When AlBNP (P-6m2) is calculated with DFT (LDA) (remark: doubtful: the gap is so narrow that the bands may be crossed or inverted), the calculated band gap is 0.08 eV.
We ran DFT-PBE on orthorhombic CoMnCS (Pmn2_1, orthorhombic) and found that its calculated band gap is 0.00 eV.
When Zr3Al3C5 (P63/mmc) is calculated with optB88-vdW, the calculated band gap is 0.00 eV. In experiments on Zr3Al3C5 (P63/mmc), the band gap is 0 eV (metallic, no gap).
When chalcopyrite MgSiN2 is calculated with PBE+D3, the calculated band gap is 3.65 eV. Experiment gives MgSiN2 (Pna21) a band gap of 5.6 eV (X-ray emission and absorption).
When V2O5 (P-1) (+3% biaxial strain in the (100) plane) is calculated with DFT-HSE06, the calculated band gap is 2.84 eV. When V2O5 (phase not stated) is measured, the optical gap is 2.2 eV (undoped).
When monoclinic Ga3Al4P2As5 (Cm, monoclinic) (biaxially strained by -3% in the (010) plane) is calculated with HSE06@PBE, the calculated band gap is 1.54 eV.
When low quartz (SiO2) (biaxially strained by +1.2% in the (0001) plane) is calculated with HSE06@PBE, the calculated band gap is 7.46 eV. In the lab, unstrained SiO2 (quartz, P3121) shows a band gap of 9.0 eV (approximate).
When monoclinic Cs2Sn4Cl5Br5 (Cm, monoclinic) (+1.2% strain applied along the [100] axis) is calculated with HSE06@PBE, the calculated band gap is 3.84 eV.
When WO3 (Pm-3m) is calculated with DFT-r2SCAN, the calculated band gap is 0.94 eV. In experiments on WO3 (phase not stated), the band gap is 2.8 eV (orthorhombic).
When tetragonal Mo8N5 (P-4m2, tetragonal) (at the lattice parameters of Ti8N5) is calculated with r²SCAN+rVV10, the calculated band gap is 0.00 eV.
When tetragonal ZnFeO2 (P4/mmm, tetragonal) is calculated with rev-vdW-DF2, the calculated band gap is 0.00 eV.
We ran PBE0 on GaAlN2 (P-6m2) and found that its calculated band gap is 3.94 eV.
When cubic LiHgP (F-43m, cubic) is calculated with PBE+D3(BJ), the calculated band gap is 0.00 eV.
We ran DFT-PBEsol on orthorhombic Ni3Zn3GaSb (Amm2, orthorhombic) (biaxially strained by -2.4% in the (001) plane) and found that its calculated band gap is 0.00 eV.
When trigonal SiC (P3m1, trigonal) is calculated with DFT-HSE06, the calculated band gap is 2.74 eV. In the lab, SiC (4H polytype, P63mc) shows a band gap of 3.26 eV.
When Ga4TeSe2S (P3m1) is calculated with HSE06@PBE, the calculated band gap is 0.94 eV.
When cubic Rb4SnS4 (P-43m, cubic) (at the lattice parameters of Cs4SnS4) is calculated with DFT-PBE, the calculated band gap is 1.73 eV.
We ran HSE03 on monoclinic Ge2BiSb3Te8 (Pm, monoclinic) (under +6.75% shear between [100] and [010]) and found that its calculated band gap is 0.00 eV.
When monoclinic HfTaN (Pm, monoclinic) (Pm-type order, 42% pairs of dissimilar atoms) is calculated with DFT-r2SCAN, the calculated band gap is 0.00 eV.
We ran DFT-HSE06 on a nanosheet of CrAlBr6 and found that its calculated band gap is 3.33 eV.
When MgZn2Te3 (P3m1) (-1.6% biaxial strain in the (11-20) plane) is calculated with HSE06@PBE, the calculated band gap is 2.12 eV.
We ran DFT-PBEsol on Pb2HfSnO6 (I4mm) (on the lattice of Pb2TiSnO6) and found that its calculated band gap is 2.37 eV.
We ran DFT-PBE on orthorhombic Pb2TiRuO6 (Pmm2, orthorhombic) (at the lattice parameters of Ba2TiRuO6) and found that its calculated band gap is 0.00 eV.
We ran DFT-PBEsol on tetragonal ZrO2 (+1.2% strain applied along the [110] axis) and found that its calculated band gap is 3.87 eV. Experimentally, unstrained ZrO2 (tetragonal, P42/nmc) has a band gap of 5.8 eV.